According to mBJ, KLiTe (P4/nmm) (-1% biaxial strain in the (001) plane) has a computed Eg^dir of 3.910 eV.

At the DFT-PBEsol level, NaLi2Sc3N3Cl3 (Cm) (-1.2% biaxial strain in the (010) plane) shows a computed Eg^dir of 3.526 eV.

According to DFT (LDA), α-Si3N4 (P31c) (+1% biaxial strain in the (0001) plane) has a computed Eg^dir of 4.360 eV. In experiments on unstrained Si3N4 (P31c), the optical gap is 5.6 eV (powder, diffuse reflectance edge).

According to DFT-r2SCAN, BaMgTi2O6 (R3m) has a computed Eg^dir of 3.020 eV.

According to DFT-PBE, rock-salt InN (Fm-3m) (at 12 GPa) has a computed Eg^dir of 1.502 eV. In the lab, InN (wurtzite, P63mc) at ambient pressure shows a band gap of 0.7 eV (298 K, approximate).

According to HSE06@PBE, ordered ZrGe0.5Si0.5O4 (I-4) (+2.4% uniaxial strain along [110], other dimensions held) has a computed Eg^dir of 5.968 eV.

According to HSE06@PBE, InAlN2 (P3m1) (+3% uniaxial strain along [0001], other dimensions held) has a computed Eg^dir of 1.099 eV. Experimentally, Al0.5In0.5N (alloy, wurtzite, P63mc) has an optical gap of 2.56 eV (film, sputtered on sapphire, degenerate n-type 10^20-10^21 cm-3, Burstein-Moss shifted).

At the DFT-PBEsol level, ordered Ga0.25Al0.75P0.75As0.25 (Cm) (+2% biaxial strain in the (001) plane) shows a computed Eg^dir of 1.456 eV.

According to HSE06@PBE, GaAl2BP4 (Pm) (+1% biaxial strain in the (001) plane) has a computed Eg^dir of 1.643 eV.

According to r2SCAN+rVV10, ordered W0.5Mo0.5S2 (C2/m) has a computed Eg^dir of 1.690 eV. As measured, W0.5Mo0.5S2 (alloy, 2H, P63/mmc) has a smallest direct gap of 1.94 eV (80 K, reflectance spectroscopy).

According to HSE06@PBE, YLuSi2O7 (C2) has a computed Eg^dir of 6.636 eV.

According to DFT-PBE, ordered In0.5Ga0.5N (R3m) (-3.6% biaxial strain in the (0001) plane) (remark: doubtful: the gap is so narrow that the bands may be crossed or inverted) has a computed Eg^dir of 0.053 eV. Experiment gives In0.5Ga0.5N (alloy, wurtzite, P63mc) a band gap of 1.75 eV (film, 295 K, optical absorption).

At the WC level, ordered ZnSe0.5Te0.5 (P3m1) (+4.5% shear strain between [1-100] and [0001]) shows a computed Eg^dir of 0.421 eV. Experiment gives unstrained ZnSe0.5Te0.5 (alloy, F-43m) a band gap of 2.3 eV.

According to HSE06+D3(BJ)-ATM, ordered Y3In0.5Al0.5N4 (C2/m) (+0.75% uniaxial strain along [100]) has a computed Eg^dir of 1.774 eV.

According to DFT-r2SCAN, Pb3Sn2Se2Te3 (I4mm) (+3% uniaxial strain along [110], other dimensions held) has a computed Eg^dir of 0.419 eV.

According to HSEsol, ZnGeO3 (C2/m) has a computed Eg^dir of 3.008 eV.

According to DFT-PBE, 2H-SiC (-0.75% biaxial strain in the (0001) plane) has a computed Eg^dir of 4.039 eV. Experiment gives unstrained SiC (3C, F-43m) a smallest direct gap of 6.0 eV (298 K).

At the DFT-r2SCAN level, CdCl2 (R-3m) (+1.5% biaxial strain in the (0001) plane) shows a computed Eg^dir of 4.146 eV. In experiments on unstrained CdCl2 (R-3m), the band gap is 6.4 eV (single crystal, near-normal-incidence reflectance).

According to HSE06@PBE, BaPbHf2O6 (P4/mmm) (-1.6% biaxial strain in the (001) plane) has a computed Eg^dir of 4.847 eV.

According to rSCAN, KAu3S2 (C2/m) (+2.25% uniaxial strain along [001]) has a computed Eg^dir of 1.381 eV.

According to r2SCAN+D3(BJ), rock-salt AgCl (Fm-3m) has a computed Eg^dir of 3.609 eV. Measurements on AgCl (Fm-3m) find a smallest direct gap of 5.15 eV.

According to DFT-HSE06, ordered Zr0.5Ti0.5O2 (Cmmm) has a computed Eg^dir of 3.779 eV. Measurements on Zr0.5Ti0.5O2 (alloy, Pbcn) find a band gap of 3.65 eV (diffuse reflectance at room temperature).

At the PBE0@PBE level, AlBiO4 (P3221) (on the lattice of AlSbO4) shows a computed Eg^dir of 3.581 eV.

According to r2SCANh+SOC, ordered Cd0.5Zn0.5O (P-4m2) has a computed Eg^dir of 1.113 eV.

At the HSE06@PBE level, Ba2LaSbO6 (R-3) (+2.25% shear strain between [1-100] and [11-20]) (remark: doubtful: the k-points may have missed a band edge, or a crossing of bands) shows a computed Eg^dir of 6.008 eV.

According to HSEsol, TlPbI3 (Pm-3m) has a computed Eg^dir of 1.843 eV. As measured, TlPbI3 (Cmcm) has a band gap of 2.25 eV (single crystal).

At the DFT (LDA) level, ordered Ge0.25Si0.75 (P-4m2) shows a computed Eg^dir of 0.508 eV.

At the vdW-DF level, BVO4 (I-4) (+0.8% uniaxial strain along [110]) shows a computed Eg^dir of 2.794 eV.

According to DFT-HSE06, hexagonal CrSi2 (-0.75% biaxial strain in the (0001) plane) has a computed Eg^dir of 1.632 eV. As measured, unstrained CrSi2 (P6222) has a smallest direct gap of 0.67 eV (optical absorption).

According to GFN1-xTB (tight binding), ordered W0.25Mo0.75SSe (P3m1) (-1.5% uniaxial strain along [11-20]) (remark: doubtful: it relaxed to a cell whose proportions differ from the given one's by over 8%) has a computed Eg^dir of 0.695 eV.

At the DFT-PBEsol level, h-ScN shows a computed Eg^dir of 1.043 eV. Experimentally, ScN (rock-salt, Fm-3m) has a smallest direct gap of 2.1 eV.

According to PBE0@PBE, GeHf5N8 (R-3m) has a computed Eg^dir of 2.615 eV.